First-principles data

At the EAM (force field) level, orthorhombic NiPt2Co (space group No. 65) shows a shear modulus (Hill average) of 61.04 GPa, a Young's modulus (Hill average) of 167.9 GPa, a Poisson's ratio (Hill average) of 0.375, a longitudinal speed of sound in a polycrystal of 4.297 km/s, a transverse speed of sound in a polycrystal of 1.922 km/s and an elastic Debye temperature of 276.3 K.
At the DFT-PBEsol level, BaAgBi (space group P63/mmc) shows a lattice constant a of 4.920 Å, a lattice constant c of 9.138 Å, a density of 7.875 g/cm³ and a mean distance to the nearest neighbour of 3.109 Å. Experimentally, it has a = 4.953, c = 9.146 Å.
According to DFT-PBEsol, tetragonal Ruddlesden-Popper Hf2Sr3O7 has a volume of 14.5 Å³/atom.
At the DFT-PBEsol level, monoclinic In4N3Cl3 (space group No. 8) (-0.5% biaxial strain in the (001) plane) shows an energy relative to the unstrained cell of 0.289 meV/atom and a mean in-plane stress, positive in tension of -0.398 GPa.
At the PBE+D3(BJ) level, ReSTe (space group R3m) shows a formation energy of -0.12 eV/atom.
At the DFT-PBE level, hexagonal perovskite MgCsCl3 (+0.5% biaxial strain in the (0001) plane) shows a volume of 30.3 Å³/atom.
According to GLLB-SC, BaPbO3 (space group Imma) (+1% uniaxial strain along [100], other dimensions held) (remark: doubtful) has a hole mass (harmonic mean over directions) of 0.726 m_e.
According to DFT-PBEsol, BeHgZn2Te4 (space group Pm) (+4.5% biaxial strain in the (001) plane, other dimensions held) has an energy relative to the unstrained cell of 36.10 meV/atom and a mean in-plane stress, positive in tension of 4.230 GPa.
At the DFT-PBEsol level, orthorhombic RhRu7 (space group No. 38) shows a density of states within about 0.2 eV of the Fermi level of 0.829 states/eV per atom.
According to DFT (r2SCAN), CaPbZrTiO6 (space group P4mm) (remark: doubtful: it includes the strain energy of another functional's geometry) has a formation energy of -3.07 eV/atom.
At the optB88-vdW level, TlGaSTe (space group Fmmm) shows a volume of 28.0 Å³/atom.
At the LDA (VWN) level, PbCdSe2 (space group R-3m) shows an electron effective mass of 0.19 m_e.